DFT results

With PBE0@PBE, we obtain for MoHfO₄ [P4/mmm] (remark: not the ground state) a computed band gap E_g of 3.26 eV.

With PBEsol, we obtain for RuRh3 [P63/mmc] (remark: doubtful: it includes the strain energy of another functional's geometry) an E_f of 0.05 eV atom⁻¹.

Calculations on Zn₃Mg₃S₅Se [P3m1] with PBEsol yield an orientationally averaged effective hole mass (harmonic average) of 0.424 m0.

Calculations on PdTiSi₄ [Amm2] (lattice fixed to that of TiNiSi₄) with LDA yield a near-Fermi-level density of states (DOS, window half-width ≈ 0.2 eV) of 0.564 states/eV per atom.

Calculations on HfZrO4 [I-4m2] with PBEsol yield an average electron effective mass of 0.62 m0.

As measured, RuSrO3 (Pnma) at ambient pressure has a volume of 12.08 Å³/atom (diffraction). Calculations on cubic RuSrO₃ (at p = 10 GPa) with PBE yield an average volume per atom of 11.8 A^3/atom.

Calculations on RuTiSr₂O₆ [I4/m] with HSE06 yield a maximum spin magnetic moment on a single atom of 1.184 μB.

Calculations on Ca2BiNbO6 [I4/m] with PBE (remark: doubtful: it includes the strain energy of another functional's geometry) yield an E_f of -2.34 eV atom⁻¹.

With HSE06, we obtain for Hf2SnGeO8 [P2/m] a computed band gap E_g of 3.71 eV.

Calculations on MoTiSTe₃ [P3m1] (uniaxial strain ε = -0.75% along [0001]) with r2SCAN+rVV10 (remark: doubtful: the gap is so narrow that the bands may be crossed or inverted) yield a computed minimum direct band gap of 0.325 eV.

Calculations on Al₂PAs [P2₁3] with PBE (remark: doubtful) yield an average ε_∞ of 13.78 and an isotropically averaged refractive index n(λ → ∞) of 3.711.

With r2SCAN+D3(BJ)-ATM, we obtain for La₂GeSiO₇ [Cm] (lattice fixed to that of In₂GeSiO₇) an average ε_∞ of 3.708 and an isotropically averaged refractive index n(λ → ∞) of 1.926.

Calculations on CuNa₂Cl₃ [P3̄m1] with PBEsol yield an average electron effective mass of 0.36 m0.

Calculations on a two-dimensional crystal of WS₂ with HSE06 yield an electron affinity (EA) of 3.49 eV.

With r2SCAN+D3(BJ), we obtain for W₂SSe₂Te [P3m1] (P3m1-ordered, unlike-pair fraction 5%) a computed band gap E_g of 0.72 eV.

Calculations on ZrTiCa₂O₆ [P4/mmm] with r2SCAN yield a mass density of 4.121 g cm⁻³, a mean nearest-neighbour distance of 2.127 angstrom, a lattice constant a of 5.625 angstrom, a lattice parameter c of 4.014 angstrom and a mean Ca-site bond distance (CN = 12) of 2.822 angstrom.

Calculations on a two-dimensional crystal of ZrS₂ (lattice fixed to that of ZrSe₂) with PBE yield an IP of 6.64 eV.

With PBEsol+D3(BJ)-ATM, we obtain for Ti2CS2 [I4/mmm] (at 6 GPa) (remark: doubtful) a near-Fermi-level density of states (DOS, window half-width ≈ 0.2 eV) of 0.300 states/eV per atom.

With PBEsol, we obtain for HgGeO₃ [R32] (at p = 3 GPa) a volume change of -1.739 %.

With MACE-MPA-0 (machine-learned potential), we obtain for Sn₄PbBa₃O₁₂ [Pmm2] (remark: without LO-TO splitting) an ω_max(Γ) of 682 1/cm.

Calculations on InAuCs₂Br₆ [P4/mmm] with PET-OMAD-S (machine-learned potential) yield an arithmetic mean of the Voigt and Reuss shear moduli of 12.47 GPa, a Hill-averaged Young's modulus of 32.87 GPa, an elastic constant C11 of 61.39 GPa, an elastic constant C12 of 16.78 GPa, an elastic constant C13 of 17.68 GPa and an elastic constant C33 of 45.97 GPa.

With PBE+U, we obtain for ReVLi₄O₆ [C2/c] a maximum spin magnetic moment on a single atom of 1.900 μB.

With PBE, we obtain for Al₃InP₄ [R3m] an orientationally averaged effective hole mass (harmonic average) of 0.342 m0.

With PBE, we obtain for NbTi₄Zr₂N₇ [R3̄m] (ε_biax = +1% in the (0001) plane) a strain component in the direction normal to (0001) of -0.808 %.

Calculations on a two-dimensional crystal of GaCl₃ with PW91 yield an IP of 7.78 eV.

Calculations on AlB₃N₄ [P6̄m2] (at p = 6 GPa) with r2SCAN+D3(BJ) yield an orientationally averaged effective hole mass (harmonic average) of 1.272 m0.

With PBE, we obtain for MnNi [P4/mmm] (uniaxial strain ε = -1.5% along [001]) (remark: doubtful) a near-Fermi-level density of states (DOS, window half-width ≈ 0.4 eV) of 0.917 states/eV per atom.

Calculations on SnSiO₄ [P6₃mc] with r2SCAN+rVV10 (remark: doubtful) yield an orientationally averaged effective hole mass (harmonic average) of 2.819 m0.

With MACE-MPA-0 (machine-learned potential), we obtain for CrZrHfN₃ [P3m1] a K_0 of 231 GPa.

Calculations on ZnCdTe₂ [P3m1] with r2SCAN yield a computed band gap E_g of 1.23 eV.

As measured, AsF5 (P63/mmc) has a volume of 15.42 Å³/atom (diffraction). Calculations on AsF₅ [I4/m] with rev-vdW-DF2 (remark: doubtful) yield an average volume per atom of 13.4 A^3/atom.

Calculations on AlTiBi₂O₆ [P4/mmm] with MACE-MPA-0 (machine-learned potential) yield an average volume per atom of 11.8 A^3/atom.